{"formula": "VNCl", "sg": "Cmmm", "case": "at 2 GPa", "xc": "PBE", "magnetization M [μB/atom]": 0.2}
{"formula": "LiCrS2", "sg": "C2/m", "case": "(001) in-plane biaxial strain of +1.6%", "xc": "r2SCAN", "magnetization M [μB/atom]": 0.0}
{"formula": "MnSiSb2", "sg": "P3m1", "case": "(0001) in-plane biaxial strain of +1.5%", "xc": "r2SCAN", "magnetization M [μB/atom]": 1.0}
{"formula": "ScBi2RuO6", "sg": "R3", "xc": "PBEsol", "magnetization M [μB/atom]": 0.1}
{"formula": "AgCuV2O6", "sg": "Cmcm", "xc": "r2SCAN", "magnetization M [μB/atom]": 0.0}
{"formula": "GdCoNi4", "sg": "Cmmm", "case": "+1.5% uniaxial strain along [100], other dimensions held", "xc": "PBEsol", "magnetization M [μB/atom]": 1.6}
{"formula": "Fe6GaAs", "sg": "P-6m2", "case": "ferromagnetic (0001) planes stacked antiferromagnetically", "xc": "PBEsol", "magnetization M [μB/atom]": 0.0}
{"formula": "CaMgMnO4", "sg": "Fmm2", "xc": "PBE0", "magnetization M [μB/atom]": 0.0}
{"formula": "eta carbide (Fe2C)", "case": "(100) in-plane biaxial strain of +1.5%", "xc": "PBEsol", "magnetization M [μB/atom]": 1.1, "lab value": "unstrained Fe2C (ε): saturation moment per atom = 1.15 μB"}
{"formula": "FeS", "sg": "P-62c", "xc": "rev-vdW-DF2", "magnetization M [μB/atom]": 0.3}
{"formula": "Ba2CoSe2O6Cl2", "sg": "Pnnm", "case": "-0.5% axial strain in the [010] direction", "xc": "PBEsol", "magnetization M [μB/atom]": 0.2}
{"formula": "CoFe", "sg": "P-6m2", "case": "[0001], [11-20] shear strain component = +6.75%", "xc": "PBE", "remark": "not the ground state", "magnetization M [μB/atom]": 2.1, "lab value": "unstrained CoFe (phase not stated): saturation moment per atom = 2.4 μB (293 K)"}
{"formula": "LaFeTi2O6", "sg": "I-42m", "xc": "PBEsol", "magnetization M [μB/atom]": 0.3}
{"formula": "BaZrNi10", "sg": "P6/mmm", "case": "+1% biaxial strain in the (0001) plane", "xc": "PBE", "magnetization M [μB/atom]": 0.3}
{"formula": "YbReMnSb2", "sg": "P3m1", "case": "at 2 GPa", "xc": "PBE", "remark": "4f moments left out", "magnetization M [μB/atom]": 0.5}
{"formula": "Co2Pt2TiGe", "sg": "P-6m2", "xc": "PBE", "magnetization M [μB/atom]": 0.3}
{"formula": "MnFe7N2", "sg": "P4/mmm", "xc": "HSE06", "magnetization M [μB/atom]": 2.4}
{"formula": "CdCl2-type NiCl2", "sg": "R-3m", "xc": "LDA", "magnetization M [μB/atom]": 0.7}
{"formula": "Co2Ni2Pd", "sg": "R-3m", "xc": "PBEsol", "magnetization M [μB/atom]": 1.0}
{"formula": "Pr", "sg": "Fm-3m", "xc": "LDA (VWN)", "magnetization M [μB/atom]": 1.7}
{"formula": "TiMoCo4", "sg": "Pmma", "xc": "PBEsol", "magnetization M [μB/atom]": 0.2}
{"formula": "NiY2O4", "sg": "I4/mmm", "xc": "HSE06", "magnetization M [μB/atom]": 0.3}
{"formula": "CrNiAs", "sg": "P-62m", "case": "under uniaxial strain of +1.5% in the [11-20] direction, other dimensions fixed", "xc": "LDA", "remark": "doubtful", "magnetization M [μB/atom]": 0.4, "lab value": "CrNiAs (P-62m): net moment = 0.37 μB/atom (at 4.2 K, from magnetisation, by an Arrott plot, on a polycrystal)"}
{"formula": "CuAgCr2Ti2S8", "sg": "Imm2", "case": "+3% uniaxial strain along [100], other dimensions held", "xc": "r2SCAN", "magnetization M [μB/atom]": 0.4}
{"formula": "ordered W0.5Mo0.5O2", "sg": "P21/c", "case": "constrained to the WVO4 lattice", "xc": "PBE", "magnetization M [μB/atom]": 0.0}
{"formula": "LiVF3", "sg": "R-3", "case": "+1% biaxial (0001) strain at constant perpendicular cell length", "xc": "PBEsol", "magnetization M [μB/atom]": 0.0}
{"formula": "AuRuV2O7", "sg": "C2", "xc": "r2SCAN", "magnetization M [μB/atom]": 0.1}
{"formula": "MnCoPtPd", "sg": "Pmm2", "case": "under uniaxial strain of -1.5% in the [100] direction, other dimensions fixed", "xc": "PBEsol", "magnetization M [μB/atom]": 0.0}
{"formula": "GdAgGe", "sg": "P-62m", "case": "(0001) in-plane biaxial strain of +0.8%", "xc": "PBEsol", "magnetization M [μB/atom]": 2.3}
{"formula": "Mg2MnRhNi4C2", "sg": "I4/mmm", "xc": "PBEsol", "remark": "not the ground state", "magnetization M [μB/atom]": 0.2}
{"formula": "MnTe", "sg": "Fm-3m", "xc": "PBE", "remark": "not the ground state", "magnetization M [μB/atom]": 2.1}
{"formula": "AuCo4In3", "sg": "P-6m2", "case": "at 5 GPa", "xc": "r2SCAN", "magnetization M [μB/atom]": 0.9}